Within vdW-DF-cx, Ni3Pd (Fmmm) is found to have a D(E) averaged from about 0.4 eV below to about 0.4 eV above E_F of 1.523 states/eV per atom, a spin polarization near the Fermi level of -65.10 % and a highest spin magnetic moment among all atomic sites of 0.707 μ_B.
Within DFT (LDA), NaCdIrH6 (sodium cadmium iridium hydride) (#216) (external pressure of 7.5 GPa) is found to have a lowest optical-branch frequency at the BZ center (negative for an imaginary mode) of 103.2 cm^-1.
Within DFT-PBEsol, SrCa2Zn intermetallic (#123) is found to have a volume per atom of 34.2 Å3/atom.
V8NiPd3 intermetallic (#12) was studied in DFT-PBEsol, where its bulk elastic modulus equals 213 GPa.
Al3Zn2Sn (P4/mmm) was studied in SOGGA (remark: without LO-TO splitting), where its maximum zone-center phonon frequency (no LO-TO splitting) equals 236 cm^-1.
Sc2PbTiO6 (scandium lead titanium oxide) (#146) was studied in SOGGA, where its orientationally averaged effective hole mass (harmonic average) equals 6.158 m₀.
Within DFT-r2SCAN, Tl2SnTe (thallium tin telluride) (#122) (in the In2SnTe lattice) (remark: without LO-TO splitting) is found to have a maximum zone-center phonon frequency (no LO-TO splitting) of 176 cm^-1.
Within DFT-PBEsol, Sn4Se3Te (#166) (ε_biax = +1.5% in the (0001) plane) is found to have a unit cell dimension a of 4.333 Å, a lattice parameter c of 40.95 Å, a density of 6.282 g/cc, an average nearest-neighbor distance of 3.011 Å, a minimum distance from Se to its nearest neighbors of 2.993 Å and a d_max from Se to its first coordination shell of 2.998 Å.
Within DFT-PBEsol, K5AuSb2 (potassium gold antimonide) (#166) (remark: doubtful) is found to have a static dielectric constant ε_0 of 14.6.
Within DFT (LDA), MnSnTaS6 (manganese tin tantalum sulfide) (#156) is found to have a volume per atom of 18.6 Å3/atom.
wurtzite zinc telluride (#186) (ε_biax = +3% in the (11-20) plane) was studied in HLE17, where its calculated minimum direct band gap equals 1.445 eV. In experiments on ZnTe (P63mc), the band gap is 2.3 eV (nanostructure, micro-photoluminescence of single nanowires at room temperature).
Within DFT-r2SCAN, Ni2AgIn3 intermetallic (#65) is found to have a volume per atom of 18.7 Å3/atom.
Sr10MgCd intermetallic (#139) was studied in MACE-MPA-0 (machine-learned potential), where its G_VRH equals 8.73 GPa, its Young's modulus (Voigt–Reuss–Hill average) equals 21.80 GPa, its C11 equals 22.41 GPa, its C12 equals 9.37 GPa, its C13 equals 11.13 GPa and its C33 equals 22.50 GPa.
WMoS4 (tungsten molybdenum sulfide) (#187) (-3% uniaxial deformation along [11-20], cell otherwise fixed) was studied in HSE06+D3(BJ), where its calculated minimum direct band gap equals 2.137 eV. In the lab, unstrained Mo0.5W0.5S2 (alloy, 2H, P63/mmc) shows a smallest direct gap of 1.94 eV (80 K, reflectance spectroscopy).
Within DFT (LDA), CaCuBN (#129) is found to have a D(E) averaged from about 0.2 eV below to about 0.2 eV above E_F of 0.253 states/eV per atom.
RbLiWO4 (rubidium lithium tungsten oxide) (#82) was studied in DFT-PBEsol, where its lowest optical-branch frequency at the BZ center (negative for an imaginary mode) equals 67.84 cm^-1, its relative permittivity ε_r (electronic contribution, averaged over directions) equals 2.577, its orientationally averaged refractive index in the long-wavelength limit equals 1.605 and its linear birefringence (e-ray index minus o-ray index) equals 0.006.